Calculated properties

orthorhombic PtSn4 (Ccce) | DFT (PBEsol) (remark: doubtful) | density of states within about 0.4 eV of the Fermi level: 0.390 states/eV per atom
YRu2Zn2C (P4/mmm), P substituting for C, 1 in 4 | r2SCAN meta-GGA | lattice constant a: 4.149 Å | lattice constant c: 5.431 Å | mean distance from the doped site to its 4 nearest neighbours: 2.227 Å | change in volume per atom: 4.174 %
orthorhombic NiCu3O6 (Cmmm), O-site Cl (4-fold site), 1 in 18 | DFT (PBEsol) | density of states within about 0.4 eV of the Fermi level: 0.699 states/eV per atom | spin polarisation near the Fermi level: -1.63 % | net spin moment of the cell: 2.664 μB | largest spin moment on one atom: 0.502 μB
CoPd2 (C2/m), (001) surface, 11.9 Å film | HSE06 hybrid DFT | work function: 4.56 eV
rhombohedral Ag3Cu4 (R-3m) | DFT (PBEsol) | density of states within about 0.4 eV of the Fermi level: 0.287 states/eV per atom
orthorhombic HfZrTiIn (Pmmm) | PBEsol+DMFT | calculated band gap: 0.00 eV
orthorhombic MgCdZn4O6 (Cmmm) | r2SCAN meta-GGA | hole mass (harmonic mean over directions): 0.695 m_e | energy of mixing from MgZn2O3 and CdZn2O3 in the I4/mmm structure: 22.69 meV/atom
RbK3Ga4H4 (Pm) | SevenNet-l3i5+D3(BJ) (machine-learned potential) | formation energy: -0.25 eV/atom
orthorhombic Ti2VO4 (Fdd2) | r2SCAN meta-GGA (remark: doubtful) | formation energy: -2.88 eV/atom
TaW4 (I4/m) | r2SCAN meta-GGA | lattice constant a: 7.139 Å | lattice constant c: 3.187 Å
orthorhombic Cd5ZnSTe5 (Pmm2), neutral missing Te atom (site 2 of 5), 24-atom cell | HISS | calculated widest gap near the Fermi level: 1.590 eV | calculated gap between filled and empty levels: 1.590 eV
tetragonal tungsten digermanide (I4/mmm), W-site Pt, 1 in 9 | SCAN+rVV10 (remark: doubtful: it includes the strain energy of another functional's geometry) | substitution energy: 0.97 eV
tetragonal BaCuBi (I4_1md) | DFT (PBEsol) | volume: 29.5 Å³/atom [expt.: BaCuBi (P63/mmc): volume = 30.43 Å³/atom (diffraction)]
rhombohedral In4Al2P3SbAs2 (R3) | HSE06 hybrid DFT (remark: doubtful: it includes the strain energy of another functional's geometry) | formation energy: -0.35 eV/atom
monoclinic MgV2P2O10 (C2/m), neutral P self-interstitial, 30-atom cell, from the pure elements | vdW-DF-cx (remark: doubtful: it includes the strain energy of another functional's geometry) | formation energy: 1.71 eV
rhombohedral Mg4Pt2PdAu (R-3m), neutral Au-on-Pt antisite defect, 32-atom cell, from the pure elements | SevenNet-0 (machine-learned potential) | formation energy: 0.43 eV
V2NiCu (P4/mmm) | r2SCAN meta-GGA | density of states within about 0.2 eV of the Fermi level: 0.884 states/eV per atom | mean Fermi velocity: 3.521 10⁵ m/s
orthorhombic SnGe3S4Se4 (P222) | HSE06+D3(BJ) | calculated band gap: 2.26 eV
monoclinic Zr2Sn2S7Se (Pm), two-dimensional structure, 2 layers | HSE12 (remark: doubtful) | electron affinity: 5.99 eV
monoclinic CaY2Se4 (P2/m) | r2SCAN meta-GGA | lattice constant a: 7.046 Å | lattice constant b: 4.134 Å | lattice constant c: 7.184 Å
tetragonal Y4ZrN5 (I4/m), neutral Zr-on-Y antisite defect, 30-atom cell | r2SCAN meta-GGA | density of states within about 0.4 eV of the Fermi level: 0.178 states/eV per atom
rhombohedral Ga2PbBr6 (R3) | DD-PBE0 | calculated widest gap near the Fermi level: 4.292 eV | calculated gap between filled and empty levels: 4.292 eV
orthorhombic CaRh2B2 (Fddd), neutral Ca-on-Rh antisite defect, 30-atom cell | optB88-vdW | density of states within about 0.4 eV of the Fermi level: 0.327 states/eV per atom
tetragonal Ca2Mg3La (P4/mmm), La-site Sr, 1 in 4 | r2SCAN meta-GGA | lattice constant a: 3.944 Å | lattice constant c: 12.30 Å | mean distance from the doped site to its 14 nearest neighbours: 3.763 Å | change in volume per atom: 1.311 %
CsCl-type TmAu, (110) surface, 7.5 Å film | r2SCAN meta-GGA (remark: doubtful) | work function: 3.12 eV
hexagonal Ti3Rh2In3 (P-62m), neutral Rh-on-Ti antisite defect, 24-atom cell, from the pure elements | r2SCAN+SOC | formation energy: 1.08 eV
monoclinic TiGeO4 (Cm), neutral missing O atom (site 7 of 8), 36-atom cell, from the pure elements | r2SCAN+rVV10 | formation energy: 4.31 eV
In2Al (C2/c) | DFT (PBEsol) (remark: doubtful) | density of states within about 0.4 eV of the Fermi level: 0.410 states/eV per atom
TaSn2S4Se2 (P1), neutral Se vacancy (next to 1 Sn and 2 Ta), 36-atom cell | r2SCAN meta-GGA | density of states within about 0.4 eV of the Fermi level: 0.242 states/eV per atom
NiCu2Al2, (0001) film, about 10 Å thick (on the ordered crystal's own axes) | DFT-LDA | density of states within about 0.2 eV of the Fermi level: 0.598 states/eV per atom
rhombohedral silver gallium telluride (R3m), (11-20) surface, 8.9 Å film | r2SCAN+SOC | surface energy: 0.13 J/m2
tetragonal VPd5As (P4/mmm), neutral missing Pd atom (12-fold site), 28-atom cell, from the pure elements | SevenNet-l3i5 (machine-learned potential) | formation energy: 1.57 eV